Calculated properties

compound; space group; system; theory; remark; calculated band-gap energy [eV]; experimental value
PbBiO2Cl; Cmcm; on the r2SCAN structure; HSE06 with spin-orbit coupling; -; 2.9; optical gap = 2.45 eV (at an unstated temperature, by diffuse reflectance, on a powder)
Ba3Ta2Se9; P21/c; -; B3LYP; it relaxed far from the starting structure; 2.9; band gap = 1.6 eV (monoclinic Ba3TM2Se9 type, powder, 298 K, UV-vis diffuse reflectance)
cubic perovskite KNiF3; -; -; HSEsol; -; 6.0; band gap = 6.2 eV (cubic perovskite, approximate value)
AgPd(IO3)3; P-1; -; HSEsol; -; 3.5; -
beta-SrCN2; -; on the r2SCAN structure; an optimally tuned hybrid with spin-orbit coupling; -; 5.8; -
KPb2Cl5; P21/c; on the r2SCAN+rVV10 structure; PBE0; it relaxed far from the starting structure; 5.3; band gap = 4.79 eV (monoclinic)
zircon-type YCrO4; -; -; PBE0; -; 3.0; -
chalcopyrite CdSnAs2; I-42d; -; r2SCAN0; -; 1.1; band gap = 0.26 eV
tetragonal rutile SnO2; -; on the r2SCAN structure; HISS; -; 4.0; band gap = 3.5 eV (approximate)
tetragonal CsPb2Br5; -; on the r2SCAN+rVV10 structure; HISS; -; 4.2; optical gap = 3.4 eV (tetragonal layered, single crystal, UV-vis absorption)
LiGaS2; Pna21; on the r2SCAN structure; B3LYP; -; 4.5; band gap = 4.15 eV
CrCl3; C2/m; on the r2SCAN+U+rVV10 structure; LC-ωPBE; -; 9.3; optical gap = 3.1 eV (monoclinic layered, optical transmission)
CaB4O7; P21/c; -; DFT (LDA); -; 5.8; -
BaFeSi4O10; P4/ncc; -; HSEsol; -; 4.2; -
Ba5(BO3)3F; Pnma; -; DFT-HSE06; -; 5.6; optical gap = 5.3 eV (orthorhombic, Sr5(BO3)3F type, single crystal, 300 K, optical absorption)
Pb2(VO)3(SeO3)5; Pnma; on the r2SCAN+U structure; LC-ωPBE; -; 9.6; Pb2(VO)3(SeO3)5 (orthorhombic): band gap = 3.14 eV
AgAsSe2; R-3m; on the r2SCAN structure; r2SCANh; -; 0.5; AgAsSe2 (rocksalt (B1), Fm-3m): band gap = 0.9 eV
Ga2Sn2S5; Pna21; on the r2SCAN structure; r2SCANh; -; 2.4; Ga2Sn2S5 (orthorhombic): band gap = 2.14 eV
Td-WTe2; -; -; HSEsol; -; 0.0; WTe2 (1T' monolayer, Pmn21): band gap = 0.06 eV (monolayer, film, ARPES)
Ni3TeO6; R3; on the r2SCAN+U structure; LC-ωPBE; -; 8.8; band gap = 2.6 eV (single crystal, optical transmittance)
scheelite-type BaWO4; -; on the r2SCAN structure; G0W0 from HSE06; -; 7.7; -
B1 MgO; -; on the r2SCAN structure; r2SCANh; -; 6.5; band gap = 7.8 eV (magnesia)
CoCr2O4 spinel; -; -; r2SCAN+rVV10; -; 1.6; band gap = 2.5 eV (single crystal, 10 K, optical conductivity onset from reflectivity)
Ru2TiGe; Fm-3m; -; PBE+D3; -; 0.0; -
Cs2Hg3S4; Ibam; on the r2SCAN+rVV10 structure; DFT-HSE06; -; 2.9; band gap = 2.81 eV (direct)
otavite (CdCO3); -; -; PBE0; -; 5.4; -
Sr2Bi2O5; Pnma; on the r2SCAN structure; B3LYP; -; 3.7; -
Bi6Cu3S10I; Pnma; -; HSE06, corrected for spin-orbit coupling; -; 1.1; -
Na3MoO4Cl; P4/nmm; -; LAK; -; 4.8; -
TlAsS2; P21/c; on the r2SCAN+rVV10 structure; an optimally tuned hybrid with spin-orbit coupling; -; 2.3; band gap = 2.25 eV (lorandite, single crystal, polarized optical spectroscopy)
antifluorite Be2C; -; -; HSE06+D3; -; 1.9; -
InPS4; I-4; on the r2SCAN structure; DD-r2SCANH with spin-orbit coupling; -; 4.1; band gap = 3.44 eV